Calculated properties

When Ti₅VN₆ (100) (C2/m) (12.6 Å thick film) is calculated with r²SCAN, the WF is 2.88 eV.
When the (010) surface of PdSeS (P21/c) (8.6 Å film) is calculated with GGA-PBEsol, the WF is 4.80 eV.
We ran GGA-PBE on the (10-10) surface of delafossite AgInO2 (R-3m) (3.9 Å film) and found that its WF is 5.67 eV.
When TiVFe₂ (110) (P4/mmm) (8.1 Å thick film) is calculated with GGA-PBE (remark: doubtful), the WF is 4.37 eV.
When the (110) surface of L10 MnGa (P4/mmm) (15.3 Å film) is calculated with GGA-PBE, the WF is 4.54 eV.
We ran optB88-vdW on the (010) surface of HfTiSi2 (P21/m) (7.4 Å film) and found that its WF is 3.93 eV.
When a (001)-oriented film of In (~9 Å thick, outermost In replaced by Al) is calculated with GGA-PBE (remark: doubtful), the WF is 3.94 eV.
When NiAl (101̄0) (R3̄m) (3.9 Å thick film) is calculated with GGA-PBE, the WF is 4.56 eV. Experimentally, NiAl (Pm-3m) has a work function of 4.8 eV (single crystal, (110) face).
When a sheet of Ta2ZnS4 (P-3m1) (2 layers) is calculated with GGA-PBE (remark: doubtful), the WF is 5.28 eV.
When the (111) surface of VPt3 (Pm-3m) (13.6 Å film) is calculated with GGA-PBEsol, the WF is 5.36 eV.
When TiVGe₂Si₂ (100) (C2) (6.3 Å thick film) is calculated with r²SCAN, the WF is 4.31 eV.
When Cu (111) (12.6 Å thick film) is calculated with PBEsol+D3, the WF is 4.56 eV. In experiments on it, the work function is 4.9 eV (fcc, (111) face, STM local work function spectroscopy).
When MnAu₄ (110) (I4/m) (13.7 Å thick film) is calculated with GGA-PBEsol, the WF is 4.98 eV.
When the (11-20) surface of Au2Ag (P-3m1) (5.8 Å film) is calculated with GGA-PBEsol, the WF is 4.82 eV.
When a (112̄0)-oriented film of Sc₂Al (thickness ≈ 7 Å) is calculated with LDA, the WF is 3.99 eV.
We ran GGA-PBEsol on a (11-20) film of BaSn5 (about 8 Å thick) and found that its WF is 3.73 eV.
When a 2D form of VSe₂ (P3̄m1) (layer count 2) is calculated with vdW-DF-cx, the WF is 5.14 eV. Experiment gives VSe2 (P-3m1) a work function of 5 eV (film, 1 layer, 300 K, synchrotron photoemission).
When Heusler TiFe₂Sn (110) (Fm3̄m) (10.5 Å thick film) is calculated with r²SCAN (remark: doubtful), the WF is 4.39 eV.
When orthorhombic PtGe (010) (7.4 Å thick film) is calculated with revPBE, the WF is 4.50 eV.
When the (100) surface of WMoSi4 (C2/m) (3.9 Å film) is calculated with GGA-PBE, the WF is 4.42 eV.
When a (101̄0)-oriented film of AuCuSn₂ (~7 Å thick, outermost Sn replaced by Bi) is calculated with revPBE, the WF is 4.26 eV.
When Hf₂P₂S (112̄0) (P3̄m1) (7.5 Å thick film) is calculated with revPBE, the WF is 4.05 eV.
We ran r²SCAN+SOC on a (111)-oriented film of ThTl₃ (~11 Å thick, outermost Th replaced by Lu) (remark: doubtful) and found that its WF is 4.04 eV.
When the (010) surface of Si2CGe (Cm) (5.2 Å film) is calculated with GGA-PBE, the WF is 5.04 eV.